Within PBE, Ti2NbN3 [P-3m1] (-0.75% uniaxial strain along [0001]) is found to have an average transverse strain of 0.238 %. Within PBE, Ga2AlP3 [I-4m2] (-1.5% biaxial strain in the (001) plane) is found to have a calculated VBM–CBM gap of 1.57 eV. wurtzite aluminum nitride [P63mc] (+1.2% uniaxial strain along [0001]) was studied in PBEsol, where its average transverse strain equals -0.237 %. Within AM05, hcp Ru [P63/mmc] is found to have a C13 of 190.8 GPa, a C33 of 732.0 GPa, a C44 of 213.5 GPa, a ν_VRH of 0.238, an aggregate compressional wave velocity V_P of 7.179 km s⁻¹ and an isotropic aggregate V_S of 4.212 km s⁻¹. In experiments on Ru (P63/mmc), the C13 is 167.4 GPa (hexagonal, single crystal, 293 K, ultrasonic), the C33 is 624.2 GPa (hcp, single crystal, 298 K), the C44 is 181 GPa (hcp, 300 K), the Poisson's ratio is 0.25 (hcp, 298 K, annealed), the longitudinal speed of sound is 6.53 km/s (hcp, 293 K) and the transverse speed of sound is 3740 m/s (hcp). Within rev-vdW-DF2, Ti2PtS2Se4 [P3m1] (on the lattice of Sn2PtS2Se4) (remark: doubtful) is found to have a density of states within about 0.2 eV of the Fermi energy of 0.283 states/eV per atom. AgCuCl2 [P3m1] was studied in LDA, where its CBM effective mass equals 0.18 m_0. Within PBE, Ta3Ge4Si2 [C222] (+2% uniaxial strain along [001], other dimensions held) is found to have a density of states within about 0.2 eV of the Fermi energy of 0.391 states/eV per atom. Within GFN1-xTB (tight binding), Al5P3As2 [R3m] is found to have a minimum optical phonon frequency ω_min at the Γ point (imaginary modes negative) of 41.18 cm^-1. ZnCd3O4 [P-43m] (-1% biaxial strain in the (111) plane) was studied in PBE, where its a-axis lattice constant equals 4.994 Å, its ρ_calc equals 6.222 g/cm³, its mean nearest-neighbour distance equals 2.086 Å, its shortest Zn–neighbor distance in the first coordination shell equals 2.006 Å, its largest Zn–ligand distance in the first coordination shell equals 2.009 Å and its strain perpendicular to the (111) plane equals 1.048 %. γ-TiCu was studied in PBEsol, where its density of states within about 0.2 eV of the Fermi energy equals 0.603 states/eV per atom and its mean Fermi speed equals 3.908 10⁵ m/s. silver copper sulfide [Cmcm] was studied in r2SCAN, where its mean atomic volume equals 18.3 Å3/atom. In the lab, it shows a volume of 18.00 Å³/atom (diffraction). Pb3Ge5 [Pmm2] was studied in PET-OMat-S (machine-learned potential), where its G_VRH equals 11.51 GPa, its VRH-averaged elastic modulus E equals 31.41 GPa, its ν_VRH equals 0.364, its aggregate compressional wave velocity V_P equals 2.847 km s⁻¹, its isotropic aggregate V_S equals 1.316 km s⁻¹ and its θ_D from elastic constants equals 140.9 K. Within optB86b-vdW, YHF [F-43m] (at 12 GPa) is found to have a density of states within about 0.2 eV of the Fermi energy of 0.371 states/eV per atom and a mean Fermi speed of 4.717 10⁵ m/s. HfZrCoP [P21/m] (-2.25% uniaxial strain along [100]) was studied in PBE, where its calculated VBM–CBM gap equals 0.00 eV. Within r2SCAN, rock-salt tantalum nitride is found to have a mean atomic volume of 10.7 Å3/atom. In experiments on TaN (P6/mmm), the volume is 11.31 Å³/atom (diffraction). Pb2HfNbO6 [P4/mmm] (P4/mmm order with 67% unlike pairs) was studied in PET-OMAD-S (machine-learned potential), where its relative energy vs. Fm-3m ordering equals -1.184 meV atom⁻¹. Within r2SCAN, Sr3HfTi2O9 [P4/mmm] (+0.5% biaxial strain in the (100) plane) is found to have a hole conductivity effective mass (directional harmonic mean) of 1.286 m_0, a strain energy of 0.665 meV atom⁻¹ and a mean in-plane stress (negative in compression) of 1.973 GPa. Within optB86b-vdW, a two-dimensional crystal of HfZrS2Se2 is found to have an E_vac − E_CBM of 5.30 eV. Within LDA, CoNi2Si6 [P-3m1] (+0.75% biaxial strain in the (0001) plane) is found to have a density of states within about 0.2 eV of the Fermi energy of 0.203 states/eV per atom. Mg2CdZnSe4 [Pm] was studied in HSE06@PBE, where its calculated minimum direct band gap equals 2.356 eV. Within PBEsol, NbTi3O8 [Immm] (-1.5% biaxial strain in the (001) plane) is found to have a mean atomic volume of 10.5 Å3/atom. Mn3AgN [P-4m2] was studied in MACE-MPA-0 (machine-learned potential) (remark: doubtful), where its mean atomic volume equals 12.4 Å3/atom. When Mn3AgN (Pm-3m) is measured, the volume is 12.99 Å³/atom (diffraction). Within GFN1-xTB (tight binding), CSi2N4 [P21/m] (+2% uniaxial strain along [010]) is found to have a strain energy of 4.178 meV atom⁻¹ and a uniaxial stress (+ tensile, − compressive) of 7.039 GPa. Ti3Co3Ge2Si [P-62m] was studied in MACE-MPA-0 (machine-learned potential) (remark: without LO-TO splitting), where its highest phonon wavenumber at q = 0 (without LO–TO splitting) equals 401 cm^-1.